DFT results

Calculations on the (11-20) surface of ZrMoN2 in P-6m2 (4.4 Å film) with DFT (LDA) yield a theoretical VBM–CBM gap of 0.00 eV.

With WC, we obtain for the (001) surface of SrCuO2 in Cmcm (8.0 Å film) an electron affinity of 3.14 eV.

Calculations on a neutral missing Al atom (VAl) (site 2 of 2) in D022 Al3Zr in I4/mmm, #139 (36-atom supercell, Al-rich conditions) with DFT-PBE yield a formation enthalpy of 2.41 eV.

With DFT-PBEsol, we obtain for In substituting for Na in NaSn5 in P-421m (1 in 4) a mean density of states in a window of roughly ±0.4 eV centred on EF of 0.264 states/eV per atom.

With DFT-PBEsol, we obtain for HfZrO4 in P21 a cell parameter a of 5.098 Å, a unit cell dimension b of 5.183 Å, a unit-cell parameter c of 5.268 Å, a theoretical density of 8.074 g/cm3, a mean distance to the closest neighbouring atom of 2.072 Å and an angle β between the conventional lattice vectors a and c of 99.54 degrees.

With PBE+D3(BJ), we obtain for LiC12 in P6/mmm a heat of formation of -0.07 eV per atom.

With DFT-PBEsol, we obtain for Sn substituting for Bi in Li2NbBiO6 in R3 (1 in 4) a net spin magnetic moment per cell of 0.993 μ_B and a max. atomic spin moment ms of 0.086 μ_B.

Calculations on the ordered FeGe0.5Si0.5 (100) surface in P21, #4 (4.6 Å thick layer) with DFT-PBE yield a surface energy per unit area of 1.46 J/m2.

With DFT-PBEsol, we obtain for VW2Ta3C6 in P-6 a theoretical density of 12.85 g/cm3, a mean distance to the closest neighbouring atom of 2.101 Å, a cell parameter a of 5.164 Å, a unit-cell parameter c of 5.782 Å, an average nearest-neighbor distance around V (CN = 6) of 2.081 Å and an average nearest-neighbor distance around W (CN = 6) of 2.133 Å.

Calculations on a Mg dopant on a Ga site (MgGa) (site 1 of 2) in AlGa2Sb3 in C2221, #20 (12.5% Mg substitution) with DFT-r2SCAN yield a cell parameter a of 6.145 Å, a unit cell dimension b of 18.64 Å, a unit-cell parameter c of 6.163 Å, an average distance from the impurity site to the 4 nearest atoms of 2.758 Å and a volumetric strain based on volume per atom of 1.224 %.

With DFT-PBEsol, we obtain for MoP2 in Cmc21, #36 a cell parameter a of 3.126 Å, a unit cell dimension b of 11.14 Å, a unit-cell parameter c of 4.952 Å, a theoretical density of 6.078 g/cm3, a mean distance to the closest neighbouring atom of 2.264 Å and a minimum nearest-neighbour distance of 2.162 Å. Measurements on it find a = 3.145, b = 11.184, c = 4.984 Å (X-ray powder diffraction, on the paper's own axes).

Calculations on the RhRu (11-20) surface in R-3m, #166 (5.4 Å thick layer) with DFT-PBE yield a surface energy per unit area of 2.66 J/m2.

Calculations on the ZrSiC2 (11-20) surface in P3m1, #156 (5.0 Å thick layer) with DFT-PBEsol yield a surface energy per unit area of 1.77 J/m2.

With GLLB-SC, we obtain for a freestanding sheet of ordered Sn0.5Ge0.5Se in P21/m, #11 (layer count 1) a theoretical minimum vertical band gap of 1.763 eV.

Calculations on CrZrTi3N5 in Cm, #8 with DFT-PBEsol yield a DOS spin polarization near EF of 5.54 %, a max. atomic spin moment ms of 1.814 μ_B and an energy relative to the composition-weighted average of Ti3Cr2N5 and Ti3Zr2N5 in their C2/m forms of 25.53 meV per atom.

Calculations on Hg3Cd5SSeTe6 in P1, #1 with Stillinger-Weber (force field) yield a mean atomic volume of 31.8 Å3/atom.

With r²SCAN+rVV10, we obtain for the Ti2FeS4 (001) surface in C2/m, #12 (10.0 Å thick layer) (remark: doubtful) a vacuum work function of 5.10 eV.

With DFT-PBE, we obtain for a P dopant on a Te site (PTe) (site 1 of 6) in a sheet of BiSb3Te6 (1/12 substitution) a cell parameter a of 4.268 Å, a unit cell dimension b of 7.401 Å, a thickness between the outermost atoms of 7.577 Å, an average distance from the impurity site to the 3 nearest atoms of 2.661 Å and an areal strain based on area per atom of -2.736 %.

With PBE+D3(BJ), we obtain for the ZnSiN2 (11-20) surface in R3m, #160 (9.1 Å thick layer) an electron affinity of 4.14 eV.

With vdW-DF, we obtain for ordered Ta0.5Nb0.5C in P-6m2, #187 (remark: doubtful) a mean density of states in a window of roughly ±0.4 eV centred on EF of 0.391 states/eV per atom.

Calculations on the ordered Zr0.5Ti0.5Si2 (110) surface in F222, #22 (6.4 Å thick layer) with DFT-PBEsol yield a vacuum work function of 4.04 eV.

Calculations on the (100) surface of CeRh2P2 in P4/nmm (4.1 Å film) with DFT-PBEsol yield a mean distance to the closest neighbouring atom of 2.427 Å, a vertical distance between the film's topmost and bottommost nuclei of 2.471 Å and a minimum nearest-neighbour distance of 2.304 Å.

Calculations on a Sb dopant on an Ir site (SbIr) in IrWO4 in I41md, #109 (25% Sb substitution) with PW91 yield a mean density of states in a window of roughly ±0.4 eV centred on EF of 0.462 states/eV per atom.

Calculations on Al4B2O in Cm, #8 with SCAN yield a mean density of states in a window of roughly ±0.4 eV centred on EF of 0.061 states/eV per atom.

Calculations on a Cd dopant on an In site (CdIn) in InScSi2O7 in C2, #5 (1/4 substitution) with DFT-PBEsol yield a theoretical largest energy gap near the Fermi level of 3.534 eV and a theoretical E_LUMO − E_HOMO of 0.000 eV.

With DFT-HSE06, we obtain for the (001) surface of W2MoSi6 in C222 (6.6 Å film) a vacuum work function of 4.36 eV.

With DFT-PBE, we obtain for Ge2CSi7 in Cm an ω_max(Γ) of the simulation cell of 708.4 cm⁻¹ and an energy relative to the composition-weighted average of Ge3Si7 and C3Si7 in their Imm2 forms of 88.77 meV per atom.

Calculations on ordered Hf0.5Zr0.5H2 in C2/m, #12 with DFT-PBE yield a minimum nearest-neighbour distance of 2.044 Å.

Calculations on anatase-type SnO2 with GW (G0W0@PBE) yield a theoretical VBM–CBM gap of 3.04 eV. In experiments on SnO2 (P42/mnm), the band gap is 3.6 eV (n-type).

Calculations on Sn4Ge4SSe5Te2 in Pm with rev-vdW-DF2 yield a hole effective mass (harmonic mean over directions) of 0.404 mₑ.

With rev-vdW-DF2, we obtain for a neutral missing Te atom (VTe) (site 2 of 3) in Mo4S2Se3Te3 in P3m1, #156 (36-atom cell, chemical potentials of the pure elements) a formation enthalpy of 1.91 eV.

Calculations on the L12 Cu3Au (111) surface in Pm-3m, #221 (8.7 Å thick layer) with EAM (force field) yield a surface energy per unit area of 1.31 J/m2.